Calculated properties

compound; space group; case; expt.; theory; remark; result
trigonal PtNi3Si2; P-3m1, #164; -; -; r²SCAN; -; D(E) averaged from about 0.2 eV below to about 0.2 eV above EF 0.525 states/eV per atom
tetragonal Ba2ZrSnO6; P4/mmm, #123; -; BaZr0.5Sn0.5O3 (alloy, Pm-3m): band gap 4.2 eV (UV-vis diffuse reflectance at room temperature); HSE06@PBE; -; calculated band gap 4.04 eV
orthorhombic Ti3NiSi4; Pmm2, #25; pressurized to 16 GPa; -; PBE; -; "maximum distance from Ti to its first-shell neighbors 2.658 Å; relative volume change -12.54 %"
W2HfSnTe8; C2/m; -; -; PET-MAD-S 1.6 (machine-learned potential); -; "polycrystalline shear modulus in the Voigt-Reuss-Hill approximation 15.65 GPa; polycrystalline Young's modulus (Hill) 40.22 GPa"
spinel LiTi2O4; Fd-3m, #227; +4.5% biaxial strain parallel to (001), zero out-of-plane strain; -; PBE; -; "D(E) averaged from about 0.4 eV below to about 0.4 eV above EF 0.376 states/eV per atom; E_strain 36.16 meV atom⁻¹; average of the two in-plane principal stresses (tension taken as positive) 11.17 GPa"
ZrSnSe4; -; 2D sheet, ΔL/L0 = +2.4% along the in-plane direction orthogonal to a shortest lattice vector, other dimensions clamped; -; PBEsol; -; vacuum work function 6.00 eV
corundum V2O3; R-3c, #167; ε_[0001] = -2.4%, uniaxial; -; PBEsol; doubtful; "D(E) averaged from about 0.2 eV below to about 0.2 eV above EF 0.341 states/eV per atom; spin polarisation near the Fermi level 44.93 %"
tetragonal Ti6AgAu; P4/mmm, #123; P4/mmm ordering, 67% unlike pairs; -; optB86b-vdW; -; D(E) averaged from about 0.4 eV below to about 0.4 eV above EF 1.592 states/eV per atom